Calculated properties

According to optB88-vdW, trigonal IrMo [P-3m1] has a DOS within ~0.2 eV of E_F of 0.946 states/eV per atom. At the SCAN level, monoclinic Al4In2P3As3 [Cm] (remark: doubtful: it includes the strain energy of another functional's geometry) shows a ΔE_f of -0.56 eV per atom. According to PBE+D3(BJ), orthorhombic WCu2S2Se2 [Fmm2] ([010] axis strained uniaxially by +1.6%) has a theoretical E_g of 1.12 eV. According to WC, hexagonal Li2S [P63/mmc] has a volume per atom of 14.0 Å³ per atom. Experimentally, Li2S (Fm-3m) has a volume of 15.62 Å³/atom (diffraction). At the MACE-MPA-0 (machine-learned potential) level, NaCl-type PrP shows a VRH shear modulus G of 55.16 GPa, an isotropic Young's modulus in the Voigt–Reuss–Hill (VRH) scheme of 133.0 GPa, an elastic stiffness coefficient c11 of 177.2 GPa, an elastic stiffness coefficient c12 of 24.49 GPa and an elastic stiffness coefficient c44 of 44.26 GPa. According to GGA-PBE, monoclinic TiSiO4 [C2] ((001) biaxial strain, ε = +2%) (remark: doubtful) has an electron band mass of 7.47 m_0. According to MACE-MPA-0 (machine-learned potential), trigonal Zn2MgO3 [P-3m1] has a volume per atom of 10.0 Å³ per atom. At the r²SCAN level, trigonal ordered Sc0.5Al0.5N [P3m1] ([0001] axis strained uniaxially by -0.75%) shows a unit-cell edge length a of 3.331 angstrom, a c of 5.128 angstrom, a density ρ of 3.369 g cm⁻³, a mean NN distance of 1.937 angstrom, a shortest Al–neighbor distance in the first coordination shell of 1.873 angstrom and a longest center-to-vertex distance in the Al coordination polyhedron of 1.982 angstrom. At the GGA-PBE level, tetragonal Ru2LaKO6 [P4/mmm] (applied [100]–[001] shear of +4.5%) (remark: doubtful) shows a spin polarization near the Fermi level of 13.03 % and a maximum spin magnetic moment on a single atom of 0.339 Bohr magnetons. According to GGA-PBEsol, CdZnSn2O6 [R3] (+1% biaxial strain in the (0001) plane, other dimensions held) has a mean in-plane stress (negative in compression) of 3.975 GPa. At the GGA-PBE level, rock-salt AgBr [Fm-3m] (remark: without LO-TO splitting) shows a highest phonon wavenumber at q = 0 (without LO–TO splitting) of 68 cm⁻¹. When it is measured, the highest zone-centre phonon is 79 cm⁻¹ (290 K, far-infrared reflection). According to DFT-LDA, InGaBi2 [R3m] (+1.6% biaxial strain in the (0001) plane, other dimensions held) has a mean NN distance of 2.783 angstrom, a shortest In–neighbor distance in the first coordination shell of 2.872 angstrom and a longest center-to-vertex distance in the In coordination polyhedron of 2.899 angstrom. At the r²SCAN level, ThCr2Si2-type LaCo2P2 [I4/mmm] (no spin) (remark: doubtful: it includes the strain energy of another functional's geometry) shows a ΔE vs. the FM-initialized calculation of 50.76 meV per Co atom. According to GGA-PBEsol, cubic Zn3O4 [Fd-3m] has a volume per atom of 10.6 Å³ per atom. According to GGA-PBEsol, trigonal ordered W0.5Mo0.5N [P-3m1] (remark: doubtful: it includes the strain energy of another functional's geometry) has an energy relative to the ordered Cm structure of 9.485 meV/atom. According to DFT-LDA, GeSi9 [Cm] (at 3 GPa) has a directional harmonic mean hole mass ⟨1/m_h*⟩⁻¹ of 0.211 m_0.